Calculated properties

MgS2 (Pa-3) by HSE06 hybrid DFT → computed bandgap energy 3.56 eV
CaYCuS3 (C2/m) by rev-vdW-DF2 → computed bandgap energy 0.56 eV
hexagonal cesium calcium phosphide (CsCaP) (P-62m) by GGA-PBEsol (remark: without LO-TO splitting) → ω$_{max}$(Γ) 257 1/cm
Cs2Pb2I2Cl3Br (Amm2) by DFT-LDA → volume 36.6 Å³/atom
tetragonal Hf-Pd-Cu compound HfPd$_2$Cu (I4/mmm) by GGA-PBEsol → K$_0$ 187 GPa
rhombohedral Sr-Ru-Ga compound Sr$_2$RuGa (R3m), (0001) biaxial strain, ε = -0.75% by r2SCAN meta-GGA → perpendicular strain ε$_⊥$ along the (0001) normal 0.593 %
rhombohedral strontium zinc oxide (SrZnO$_2$) (R-3m), (10-10) biaxial strain, ε = -2% by SevenNet-0 (machine-learned potential) → strain energy 5.897 meV/atom, half-trace of the in-plane stress tensor (compression negative) -2.409 GPa
orthorhombic ordered Hf$_{0.5}$Zr$_{0.5}$O$_2$ (Pmn2$_1$) by GGA-PBEsol → static relative permittivity 26.5 [measured: Hf0.5Zr0.5O2 (alloy, mixed orthorhombic/tetragonal): static permittivity 36 (298 K, 10 nm ALD film, oxygen-rich (10 s ozone dose), 1 kHz, zero bias, small-signal capacitance)]
tetragonal Nb-Mo-Ru compound Nb$_2$MoRu (P4/mmm) by vdW-DF2 → computed bandgap energy 0.00 eV
tetragonal strontium copper bromide (SrCuBr$_4$) (I4/mcm) by HSEsol → largest local magnetic moment (spin contribution) 0.541 μB
orthorhombic Ti-Cu-Zn-Cd compound TiCuZnCd (Pmmm) by HSE06 hybrid DFT (remark: doubtful) → average Fermi velocity 5.025 10⁵ m/s
monoclinic Cd4 S2 Se1 Te1 (Pm) by GGA-PBEsol → hole conductivity effective mass (directional harmonic mean) 0.205 m0, G$_{VRH}$ 15.33 GPa, VRH-averaged elastic modulus E 41.90 GPa, Γ-point frequency of the computational cell's topmost phonon branch 270.2 1/cm, ΔE$_{mix}$ vs. Pm Cd$_4$Se$_3$Te and Pm Cd$_4$S$_3$Te -2.615 meV/atom, VRH Poisson's ratio 0.367
rhombohedral gallium sulfide (GaS) (R-3m) by r2SCANh → computed bandgap energy 2.52 eV [measured: GaS (3-layer polytype, R-3m): band gap 2.55 eV (film, room-temperature photoluminescence)]
delafossite PdCoO$_2$, +1% strain applied along the [0001] axis by HSE06 hybrid DFT → density of electronic states g(E) within roughly 0.2 eV on either side of the Fermi level 0.079 states/eV per atom, strain energy 1.806 meV/atom, σ$_{uniaxial}$ (tensile > 0) 5.684 GPa
trigonal Al6 As1 P2 Sb3 (P3m1) by AM05 → formation energy per atom -0.21 eV atom⁻¹
Cs5AgCl4 (I4/mmm), -0.8% uniaxial strain along [001] by r2SCAN+SOC → volume 44.5 Å³/atom